{"compound": "ZrTh₂CsAs₄", "space_group": "R-3m", "method": "r²SCAN", "volume [Å³ per atom]": 29.3}
{"compound": "zirconium pentatelluride (ZrTe₅)", "space_group": "Cmcm", "system": "(010) slab", "method": "PBE", "ionization potential [eV]": 4.48}
{"compound": "HfMo2Ga4", "space_group": "I4/mmm", "method": "r²SCAN", "net magnetic moment [μB per atom]": 0.00}
{"compound": "Te–Ga defect in Si (thickness 12 µm, doping 2e14 cm⁻³)", "method": "VASP (PBE, one k-point)", "first level above the valence edge [eV]": 0.836, "last level's depth under the conduction edge [eV]": 0.318, "log10 of the dark current [A/cm²]": -19.0}
{"compound": "moly disilicide (MoSi₂)", "space_group": "Fddd", "method": "r²SCAN", "volume [Å³ per atom]": 13.3, "lab value": "MoSi2 (I4/mmm): volume 13.42 Å³/atom (diffraction)"}
{"compound": "GaAs:Zn (N_Zn = 10^17.65 cm⁻³, T_growth = 500 °C, anion share = 1)", "method": "Our DFT code (r2SCAN)", "remark": "in holes, at the solubility limit", "log10 of the doping limit per cm³": 19.65}
{"compound": "matlockite-type lead bromofluoride(001)", "method": "r2SCAN+rVV10", "surface energy [J/m²]": 0.22}
{"compound": "Sr₃H₁₂B₂", "space_group": "C2/m", "system": "site: Sr1", "method": "PBEsol ΔSCF, scaled to measurement", "energy of Ce³⁺'s lowest 4f-5d absorption [eV]": 2.07}
{"compound": "Hg displaced from its lattice site in InAs at +2.5% strain", "method": "VASP (LDA)", "least electron energy that displaces [keV]": 373, "energy of the Frenkel pair [eV]": 2.85, "barrier against return [eV]": 0.222, "pair's relaxation volume [Å³]": -8.66}
{"compound": "titania (TiO₂)", "space_group": "P4/nmm", "system": "(210) slab", "method": "r2SCAN+rVV10", "semilocal ionisation energy [eV]": 8.42, "semilocal electron affinity [eV]": 6.72, "lab value": "TiO2 (anatase, I41/amd): ionisation energy 7.3 eV (valence band maximum relative to vacuum); TiO2 (phase not stated): electron affinity 4.1 eV (from conduction band minimum versus vacuum)"}
{"compound": "SnThLi₂", "space_group": "Fm-3m", "method": "PBE", "formation energy [eV per atom]": -0.22}
{"compound": "BiBr3", "space_group": "C2/m", "method": "r2SCAN+rVV10", "density [g/cm³]": 5.28, "energy above competing phases [meV/atom]": -320, "cohesive energy [eV/atom]": 2.56, "lab value": "BiBr3 (P21/c): density 5720 kg/m³ (298 K), cohesive energy 1.96 eV per atom (heats of formation)"}
{"compound": "Os₃RuB₄", "space_group": "P-6m2", "method": "r²SCAN", "formation energy [eV per atom]": -0.29}
{"compound": "protoenstatite (magnesium metasilicate)", "method": "r²SCAN", "density [g/cm³]": 3.10, "energy above competing phases [meV/atom]": 6, "cohesive energy [eV/atom]": 6.04, "lab value": "density 3.1 g/cm³ (protoenstatite, theoretical (X-ray) density)"}
{"compound": "TaC/1.2 nm HfO₂/0.4 nm SiO₂ gate stack with 3 C in the O layer", "method": "drift-diffusion with the PBEsol barrier (HSE06 oxide band edges)", "threshold voltage [V]": 0.415, "channel charge [10¹²/cm²]": 6.59}
{"compound": "PdBa₃O(120)", "space_group": "Pnma", "method": "r2SCAN+rVV10", "work function [eV]": 2.35}